First-principles data

[PBEsol] tetragonal ZrYTe (P4/nmm, no. 129): intrinsic resistivity at 300 K = 23.7 uOhm cm
[CHGNet 0.3.0 (machine-learned potential)] orthorhombic Cu3BaO4 (Cmmm, no. 65), +4.5% strain along [001], no Poisson relaxation: total energy per atom referenced to zero strain = 4.087 meV per atom, uniaxial stress (tension positive) = 1.930 GPa
[PBEsol] cubic Ag4AlCa (F-43m, no. 216): unscreened plasma energy averaged over polarisation directions = 5.215 eV, (ρλ)_avg over directions = 12.06 10⁻¹⁶ Ω m², ν (Hill average) = 0.364, vL (polycrystal) = 4.074 km s⁻¹, polycrystalline transverse sound velocity = 1.884 km s⁻¹, ΘD (elastic) = 235.8 K
[PET-OMAD-S (machine-learned potential)] β-tungsten diphosphide, under biaxial strain of +1% in the (001) plane: lowest optical phonon frequency at Γ (imaginary shown as negative) = 145.3 cm^-1
[HISS] tetragonal LiTi2 (I4/mmm, no. 139): mean atomic volume = 18.6 Å³ per atom
[PBEsol] NbNi4 (I4/m), on the lattice of NbPt4 (remark: without LO-TO splitting): ω_max(Γ) = 118 cm^-1
[PBEsol] triclinic CdMg5S2Se2Te2 (P1, no. 1): mean atomic volume = 27.3 Å³ per atom
[r2SCAN] trigonal Si6GeC5 (P31m, no. 157), [1-100], [0001] shear strain component = +4.5%: total energy per atom referenced to zero strain = 9.465 meV per atom, tangential stress = 5.717 GPa
[PBEsol] TaTiW2 (Fm-3m): incompressibility = 233 GPa
[HISS] tetragonal Ag5Ti (P4/mmm, no. 123), in the ZrAg5 lattice: calculated energy band gap = 0.00 eV
[BEEF-vdW] Ca4Zr3PbO12 (Im-3m): formation energy = -2.80 eV/atom
[PBEsol] rhombohedral ZnPd2Ba (R-3m, no. 166): basal-plane ρλ = 13.52 10⁻¹⁶ Ω m², ρ × λ parallel to the c axis = 27.75 10⁻¹⁶ Ω m², ν (Hill average) = 0.301, vL (polycrystal) = 3.361 km s⁻¹, polycrystalline transverse sound velocity = 1.792 km s⁻¹, ΘD (elastic) = 210.9 K
[r2SCAN] MgCd2S2Te (P3m1): lowest optical phonon frequency at Γ (imaginary shown as negative) = 32.81 cm^-1
[rev-vdW-DF2+U] tetragonal YSbV2O8 (I-4m2, no. 119): mean atomic volume = 13.6 Å³ per atom
[HSE06] orthorhombic Al3InP4 (Amm2, no. 38): calculated energy band gap = 2.08 eV
[PBEsol] hexagonal Al3ZnY2 (P6_3/mmc, no. 194): mean atomic volume = 19.4 Å³ per atom
[r2SCAN] tetragonal Al2Se2Te (I4_1md, no. 109): εs = 7.5
[HSE06] Ag2In (Cmcm), +1.5% biaxial strain in the (001) plane, other dimensions held: density of states N(E) averaged over approximately EF ± 0.2 eV = 0.247 states/eV per atom, total energy per atom referenced to zero strain = 4.168 meV per atom, average in-plane stress (tensile positive) = 2.197 GPa
[PBEsol] orthorhombic silver(III) oxide (Fdd2, no. 43), -1.5% [001] uniaxial strain: total energy per atom referenced to zero strain = 0.313 meV per atom, uniaxial stress (tension positive) = -0.543 GPa
[PET-OMAD-S (machine-learned potential)] MoAl5 (P6322): mean atomic volume = 15.1 Å³ per atom; vs measured: volume 15.43 Å³/atom (diffraction)
[r2SCAN] rhombohedral GaSrB2O6 (R-3, no. 148), under biaxial strain of -1% in the (0001) plane: density of states N(E) averaged over approximately EF ± 0.2 eV = 0.684 states/eV per atom, total energy per atom referenced to zero strain = 1.277 meV per atom, average in-plane stress (tensile positive) = -2.029 GPa
[HSE06] monoclinic AlIn2PSb2 (Cm, no. 8), at p = 1 GPa: first-shell Sb bond distance (max.) = 2.813 Å, volume change = -1.719 %
[MACE-MPA-0 (machine-learned potential)] cubic CuMoNbZr (F-43m, no. 216): lowest optical phonon frequency at Γ (imaginary shown as negative) = 133.6 cm^-1
[PBEsol] cubic Rh3HfB (Pm-3m, no. 221): formation energy = -0.78 eV/atom